Calculated properties

FeIrB (space group Fdd2)
functional: MACE-MPA-0 (machine-learned potential)
cell volume per atom: 11.8 Å³/atom

Ni₂Pt₃Fe (space group P1̄)
functional: MACE-MPA-0 (machine-learned potential)
cell volume per atom: 13.8 Å³/atom

hexagonal tungsten silicide
functional: optB88-vdW
cell volume per atom: 13.8 Å³/atom
measured: WSi2 (I4/mmm): volume = 13.48 Å³/atom (diffraction)

Ir₃Ti₂Sc₂ (space group C2/m)
functional: PET-MAD-S 1.6 (machine-learned potential)
cell volume per atom: 17.5 Å³/atom